Calculations on bismoclite (BiOCl) (P4/nmm) with HSE yield a calculated band gap of 3.61 eV. Measurements on it find a band gap of 3.46 eV (at an unstated temperature). With r²SCAN, we obtain for CsCr₃O₈ (P3̄) a density of 3.53 g cm⁻³ and an atomization energy per atom of 4.89 eV per atom. With GGA-PBE, we obtain for PaUTi (P6₃/mmc) (remark: metallic, and in good metals electrons carry most of the heat) a Debye sound velocity of 2.80 km s⁻¹, a longitudinal sound velocity along the fastest direction of 4.57 km s⁻¹, a minimum acoustic velocity v_min over all propagation directions of 2.17 km s⁻¹, a longitudinal acoustic impedance of the polycrystalline aggregate of 58.4 MRayl and a κ_min (Cahill, 300 K) of 0.65 W/(m·K). Calculations on KAgS (P4/nmm) with HSEsol yield a calculated band gap of 1.63 eV. Calculations on TlFeOF₂ (Imma) with r²SCAN+U yield a density of 7.69 g cm⁻³ and a decomposition energy (negative if stable) of 92 meV atom⁻¹. With r²SCAN, we obtain for NaMnWCl₆ (R3) a μ_0M (r2SCAN) of 0.11 T. With r²SCAN, we obtain for NiPdCu₂ (P4/mmm) a volume per atom of 12.2 Å^3/atom. Calculations on V3O2F4 (C2) with r²SCAN+rVV10 yield a maximum local moment m_max of 1.86 μ_B, a magnetization of 0.81 T, a magnitude of the spin polarization at the Fermi level of 100 % and an energy gain of the FM state over the most stable alternative spin configuration of 59 meV per magnetic atom.